Compound; Symmetry; System; experiment; Method; Result
tetragonal calcium titanate; -; [100]–[001] shear strain: +2.25%; unstrained CaTiO3 (orthorhombic perovskite, Pnma): smallest direct gap 3.5 eV (Gamma-Gamma, approximate); r²SCAN; calculated Eg (direct) 2.738 eV
HfPd7; #225; pressure: 3 GPa; -; PET-OMat-S (machine-learned potential); mean atomic volume 15.4 Å3/atom
MnAu8Cu2; #12; +1.5% isotropic strain within the (100) plane; -; PBEsol; "DOS near EF (about ±0.4 eV) 0.324 states/eV per atom; electron spin polarization in an energy window around EF -7.93 %; largest local spin magnetic moment μ_spin 4.026 μ_B; strain-induced change in total energy 2.297 meV atom⁻¹; direction-averaged in-plane stress σip (positive for tension) 1.498 GPa"
PdPt2Sb2; #166; uniaxial strain ∥ [11-20]: +2%; -; PBEsol; "DOS near EF (about ±0.2 eV) 0.367 states/eV per atom; strain-induced change in total energy 1.437 meV atom⁻¹; uniaxial stress σ (positive in tension) 1.159 GPa"
Re3Pt12Cu; #123; -; -; SevenNet-0 (machine-learned potential); "Hill-averaged shear modulus GH 46.49 GPa; Young's modulus (Voigt–Reuss–Hill average) 131.8 GPa; C11 311.3 GPa; C12 253.9 GPa; C13 243.9 GPa; C33 291.4 GPa"
HfZr3S6Se2; R-3m; -; -; LAK; electron effective mass m* 0.35 m₀
Ga2TeSe; #187; -; -; r²SCAN+D3(BJ); electron effective mass m* 0.13 m₀
TaRuP; #62; -; -; PBEsol+DMFT; "largest long-lived d-shell local moment in the paramagnetic state 0.000 μ_B; largest instantaneous d-shell magnetic moment 1.458 μ_B; mass enhancement factor 1.054"
KFeF6; R-3; on the lattice of KOsF6; -; HSE06; magnetic moment per atom 0.38 μB per atom
Sr3CaO4; #221; -; -; MACE-MPA-0 (machine-learned potential); ΔEf -2.88 eV/atom
Co4SSe3; #31; -; -; r²SCAN; mean atomic volume 15.6 Å3/atom
ZrTaNi2Ge4; P4mm; -; -; r²SCAN; "unit-cell parameter a 3.721 Å; lattice parameter c 8.904 Å; crystallographic density Dx 9.161 g/cm³; average distance from each atom to its closest neighbor 2.532 Å; shortest Ge nearest-neighbour distance 2.357 Å; maximum distance from Ge to its first-shell neighbors 2.866 Å"
Cu3Au-type PdCu3; -; uniaxial strain ∥ [111]: -2%; unstrained PdCu3 (Pm-3m): volume 12.56 Å³/atom (diffraction); PET-OMat-S (machine-learned potential); mean atomic volume 12.7 Å3/atom
Ga6Al2Se5S3; #156; -; -; DD-RSH-CAM; calculated VBM–CBM gap 2.13 eV
HfZr2Ag; #123; +2% isotropic strain within the (110) plane; -; OFR2; calculated VBM–CBM gap 0.00 eV
RuPN; #31; ordered, space group Pm; -; r²SCAN; "DOS near EF (about ±0.4 eV) 0.157 states/eV per atom; total-energy difference E − E(ordered Pmn21) 12.51 meV atom⁻¹"